{"formula": "Zr2CoRuNi2Si4", "sg": "C222", "xc": "optB88-vdW", "density of states N(E) averaged over approximately EF ± 0.2 eV [states/eV per atom]": 0.535, "spin polarization near EF [%]": -10.35, "maximum atom-resolved spin moment [Bohr magnetons]": 0.372}
{"formula": "Cu₂GaAl₂", "sg": "P3m1, trigonal", "case": "at a pressure of 2 GPa", "xc": "DFT (PBEsol)", "density of states N(E) averaged over approximately EF ± 0.2 eV [states/eV per atom]": 0.294}
{"formula": "L12 Mg₃In", "xc": "AM05", "density of states N(E) averaged over approximately EF ± 0.2 eV [states/eV per atom]": 0.393, "Fermi velocity averaged over the Fermi surface [10⁵ m/s]": 10.53}
{"formula": "hcp gold", "sg": "P6₃/mmc, hexagonal", "case": "(112̄0) in-plane biaxial strain of +0.8%", "xc": "DFT (LDA)", "remark": "doubtful", "density of states N(E) averaged over approximately EF ± 0.2 eV [states/eV per atom]": 0.314}
{"formula": "FeTi", "sg": "Pm3̄m, cubic", "xc": "WC", "remark": "doubtful", "density of states N(E) averaged over approximately EF ± 0.2 eV [states/eV per atom]": 0.283}
{"formula": "PtNi2", "sg": "Immm", "case": "-3% uniaxial strain along [100]", "xc": "DFT (PBEsol)", "density of states N(E) averaged over approximately EF ± 0.2 eV [states/eV per atom]": 1.507, "Fermi velocity averaged over the Fermi surface [10⁵ m/s]": 2.739, "spin polarization near EF [%]": -67.95, "maximum atom-resolved spin moment [Bohr magnetons]": 0.703, "E_strain [meV per atom]": 11.97, "tension-positive uniaxial stress [GPa]": -11.10}
{"formula": "Nb₂S₃Se", "sg": "P3m1, trigonal", "xc": "DFT (r2SCAN)", "density of states N(E) averaged over approximately EF ± 0.2 eV [states/eV per atom]": 0.839}
{"formula": "AgCu₂Ti", "sg": "F4̄3m, cubic", "xc": "DFT (r2SCAN)", "density of states N(E) averaged over approximately EF ± 0.2 eV [states/eV per atom]": 0.832, "Fermi velocity averaged over the Fermi surface [10⁵ m/s]": 3.205}
{"formula": "PbGeCSe", "sg": "P3m1, trigonal", "xc": "DFT (LDA)", "density of states N(E) averaged over approximately EF ± 0.2 eV [states/eV per atom]": 0.346, "Fermi velocity averaged over the Fermi surface [10⁵ m/s]": 8.164}
{"formula": "CoNi", "sg": "P6₃/mmc, hexagonal", "xc": "BLYP", "density of states N(E) averaged over approximately EF ± 0.2 eV [states/eV per atom]": 1.116, "Fermi velocity averaged over the Fermi surface [10⁵ m/s]": 3.056, "spin polarization near EF [%]": -72.81, "maximum atom-resolved spin moment [Bohr magnetons]": 1.672, "measured": "CoNi (alloy, Fm-3m): ordered moment 1.8 μB (for Co, neutron diffuse scattering)"}
{"formula": "NiAl7", "sg": "P-6m2", "case": "+0.75% biaxial strain in the (0001) plane", "xc": "DFT (PBEsol)", "density of states N(E) averaged over approximately EF ± 0.2 eV [states/eV per atom]": 0.393, "E_strain [meV per atom]": 0.895, "mean in-plane normal stress in the tension-positive convention [GPa]": 1.333}
{"formula": "Ti₂TaW₃", "sg": "P3m1, trigonal", "case": "(0001) in-plane biaxial strain of +0.8%", "xc": "rVV10", "density of states N(E) averaged over approximately EF ± 0.2 eV [states/eV per atom]": 1.131, "E_strain [meV per atom]": 2.237, "mean in-plane normal stress in the tension-positive convention [GPa]": 2.648}
{"formula": "LaSbN2I2", "sg": "Pmm2", "xc": "PBE+D4", "remark": "doubtful: the average over energy may be far from the value at the Fermi level itself, and can even change the other way", "density of states N(E) averaged over approximately EF ± 0.2 eV [states/eV per atom]": 0.409}
{"formula": "VTaCSi", "sg": "R3m", "xc": "WC", "density of states N(E) averaged over approximately EF ± 0.2 eV [states/eV per atom]": 0.901, "Fermi velocity averaged over the Fermi surface [10⁵ m/s]": 3.472}
{"formula": "Re₃Ir", "sg": "I4/mmm, tetragonal", "case": "(001) in-plane biaxial strain of -1%", "xc": "DFT (PBE)", "density of states N(E) averaged over approximately EF ± 0.2 eV [states/eV per atom]": 0.733, "Fermi velocity averaged over the Fermi surface [10⁵ m/s]": 5.749, "E_strain [meV per atom]": 6.174, "mean in-plane normal stress in the tension-positive convention [GPa]": -7.075}
{"formula": "RuCoNiSi₆", "sg": "P3m1, trigonal", "xc": "DFT (r2SCAN)", "density of states N(E) averaged over approximately EF ± 0.2 eV [states/eV per atom]": 0.324}
{"formula": "L12 FePt3", "sg": "Pm-3m", "xc": "DFT (r2SCAN)", "remark": "not the ground state", "density of states N(E) averaged over approximately EF ± 0.2 eV [states/eV per atom]": 0.740, "Fermi velocity averaged over the Fermi surface [10⁵ m/s]": 4.266, "spin polarization near EF [%]": -23.72, "maximum atom-resolved spin moment [Bohr magnetons]": 3.512, "measured": "ordered moment 3.3 μB (for Fe)"}
{"formula": "TiCu", "sg": "R-3m", "xc": "revTPSS", "density of states N(E) averaged over approximately EF ± 0.2 eV [states/eV per atom]": 1.078, "Fermi velocity averaged over the Fermi surface [10⁵ m/s]": 3.496}
{"formula": "PdCu₄Al₄Sn", "sg": "Cm, monoclinic", "case": "(001) in-plane biaxial strain of +1%", "xc": "DFT (PBEsol)", "remark": "doubtful: the k-mesh, or the interpolation on it, may be too coarse", "density of states N(E) averaged over approximately EF ± 0.2 eV [states/eV per atom]": 0.242}
{"formula": "AuInSTe", "sg": "R3m, rhombohedral", "xc": "DFT (LDA)", "density of states N(E) averaged over approximately EF ± 0.2 eV [states/eV per atom]": 0.077}
{"formula": "VPd₃Ni₂SiGe₂", "sg": "Pm, monoclinic", "case": "(001) in-plane biaxial strain of +2.4%", "xc": "DFT (PBEsol)", "density of states N(E) averaged over approximately EF ± 0.2 eV [states/eV per atom]": 0.658, "spin polarization near EF [%]": -13.10, "maximum atom-resolved spin moment [Bohr magnetons]": 0.962, "E_strain [meV per atom]": 5.450, "mean in-plane normal stress in the tension-positive convention [GPa]": 2.284}
{"formula": "NbTaAl₆", "sg": "P4/mmm, tetragonal", "case": "at a pressure of 16 GPa", "xc": "DFT (r2SCAN)", "density of states N(E) averaged over approximately EF ± 0.2 eV [states/eV per atom]": 0.121}
{"formula": "BaZrTe₃", "sg": "P6₃/mmc, hexagonal", "xc": "revPBE", "density of states N(E) averaged over approximately EF ± 0.2 eV [states/eV per atom]": 0.390}
{"formula": "indium(II) sulfide (InS)", "sg": "P6₃/mmc, hexagonal", "case": "initialized in the NiAs-type phase", "xc": "DFT (PBEsol)", "density of states N(E) averaged over approximately EF ± 0.2 eV [states/eV per atom]": 0.317, "Fermi velocity averaged over the Fermi surface [10⁵ m/s]": 7.460}